Simulation summary

HSE06 predicts that CsLaO2 (R-3m) has a calculated minimum direct energy gap of 3.912 eV.

HSE06 gives HgSb2SeSCl2 (Cm) (+2% isotropic strain within the (100) plane) (remark: doubtful: the step to a band edge, which was taken from another method's bands, may not hold here) a calculated band gap of 1.75 eV.

PBEsol gives FeRh2Ag (P4/mmm) (remark: not the ground state) a local orbital moment on the most magnetic species of 0.046 μ_B.

r²SCAN predicts that PtFe6Ni7 (P4/mmm) (under an applied pressure of 3 GPa) has a density of states N(E) averaged over approximately EF ± 0.4 eV of 0.725 states/eV per atom, a spin polarization ratio near the Fermi energy of -56.70 % and a largest local spin magnetic moment μ_spin of 2.954 μ_B.

mBJ predicts that SrCaSiO4 (calcium strontium orthosilicate) (Cmcm) has an electron effective mass of 0.72 m₀.

r2SCAN+rVV10 predicts that ZnGaAlS4 (I-4) (-1.2% biaxial strain in the (001) plane) has an electron effective mass of 0.29 m₀.

r2SCAN+D3(BJ) predicts that C5H3Cl2HgI2As (C2/c) has a ρ_calc of 3.635 g/cc, a mean nearest-neighbor separation of 1.607 angstrom, a lattice parameter along the a axis of 29.37 angstrom, a lattice constant b of 4.317 angstrom, a lattice parameter c of 20.17 angstrom and a cell angle beta (conventional cell) of 108.6 °.

HSE06 predicts that Hf3TiO8 (P-4m2) has a calculated band gap of 3.81 eV.

r²SCAN predicts that ZnSc4As4S (R3m) has a mean atomic volume of 26.7 Å³ per atom.

optPBE-vdW gives Hf2NbIn (Cmcm) (remark: doubtful: it includes the strain energy of another functional's geometry) a ΔEf of -0.09 eV per atom.

vdW-DF-cx gives B4N2PAs (Pmm2) a ΔEf of -0.18 eV per atom.

HSE06 predicts that Ga4Al2AsSb5 (C2) (-1% biaxial strain in the (001) plane) has a calculated band gap of 1.16 eV.

r2SCAN+rVV10 predicts that CrCoPt6 (P4mm) (+2% biaxial strain in the (001) plane) has a magnetic moment per atom of 0.00 Bohr magnetons per atom.

PET-OMat-S (machine-learned potential) gives CaZrTeO6 (P312) a mean atomic volume of 14.2 Å³ per atom.

HSE06+D3(BJ) gives HfPtS4 (P-1) (using the HfPtSe4 cell parameters) (remark: doubtful: a control may not isolate what it is meant to, or may not be quite as described) a calculated minimum direct energy gap of 1.915 eV.

r²SCAN predicts that Ta5Al3 (I4/mcm) (using the Ta5Ga3 cell parameters) has a mean nearest-neighbor separation of 2.666 angstrom and a ⟨d⟩ from the Al site to its 10 NNs of 2.763 angstrom.

HSEsol gives In2MnZnF6 (Fm-3m) (-3% [110] uniaxial strain) a calculated band gap of 3.55 eV.

MGGAC gives Cd2Al2Se3Te2 (P-3m1) an electron effective mass of 0.38 m₀.

HSE06 predicts that ScCo2Sn (P4/mmm) (P4/mmm ordering, 67% unlike pairs) (remark: doubtful: it includes the strain energy of another functional's geometry) has an energy difference ΔE with respect to the Fm-3m ordered configuration of 114.4 meV/atom.

r²SCAN gives SrMg2Ir4Si4 (I-42m) (-1% [100] uniaxial strain) a mean atomic volume of 17.8 Å³ per atom.

r²SCAN gives LuInSc2Tl4Se8 (C2/m) (at 0.5 GPa) a mean atomic volume of 26.8 Å³ per atom.

PBEsol gives LaCoO3 (lanthanum cobaltite) (Imma) (under an applied pressure of 3 GPa) a mean atomic volume of 10.7 Å³ per atom. When LaCoO3 (Pm-3m) at ambient pressure is measured, the volume is 11.15 Å³/atom (diffraction).

HSE06+D3 predicts that N (Immm) has a lattice parameter along the a axis of 3.658 angstrom, a lattice constant b of 4.667 angstrom, a lattice parameter c of 4.999 angstrom, a ρ_calc of 1.090 g/cc, a mean nearest-neighbor separation of 1.102 angstrom and a shortest center-to-vertex distance in the N coordination polyhedron of 1.102 angstrom. In the lab, N2 (solid) shows a density of 1016 kg/m³, or 1.016 g/cm³ (30 K).

PBEsol+DMFT predicts that Fe4PdMn4 (I4/mmm) has a maximum long-time d-shell magnetic moment in the paramagnetic phase of 3.528 μ_B and a largest instantaneous d-shell magnetic moment of 3.696 μ_B.